DFT results

NaBaGe (Cmcm), (010) surface; DFT (LDA); E_surf: 0.26 J m⁻²
geikielite (MgTiO3); DFT-r2SCAN; mass per unit volume: 3.90 g/cc; E_compound − E_competing phases: -20 meV atom⁻¹; cohesive energy E_c: 6.22 eV atom⁻¹; vs measured: density 4.05 g/cm³ (geikielite, natural mineral, specific gravity)
Zr4CN (Imma), (110) surface plane; DFT-r2SCAN (remark: on (110), with the saddle 0.11 eV below the gas); energy barrier for dissociating gaseous H2 on the surface (r²SCAN): 0 eV
Au2SiO3 (P2_12_12_1); the study of doping limits (r2SCAN, against HSE06's band edges); depth of the n-type pinning level below the bottom of the conduction band: 1.293 eV; p-type Fermi-level pinning energy above the valence-band maximum: -0.44 eV
ordered Mg0.75Zn0.25Se (P-43m); r2SCAN+rVV10 (remark: no self-trapped carrier was found); E_ST(h⁺): 0.00 eV
ScTi2N3 (Immm), wavelength: 633, thickness: 10; r2SCAN, for the best-conducting or the mean polarisation; lowest plasmon resonance energy (max-conductivity or avg. polarization): 2.18 eV
ZrTiTe4 (P2/m); r2SCAN+rVV10; calculated electronic band gap: 0.00 eV
LaGaTe2 (P2_1/m), (011) surface plane; DFT-r2SCAN; ionization energy: 4.78 eV
Pd4Cu3Ga2 (P-3m1); DFT-r2SCAN; B_0: 171 GPa
Ni2SiO4 (Pnma), neutral Ni vacancy, Ni-rich; r2SCAN+U; E_f: 4.69 eV
CaBe2Ge2-type LaPt2Ge2; r2SCAN+rVV10; enthalpy of formation: -1.03 eV atom⁻¹
Li3SbO4 (P2/c); DFT-r2SCAN; mean atomic volume: 9.4 Å³ per atom; vs measured: volume 9.49 Å³/atom (293 K, diffraction)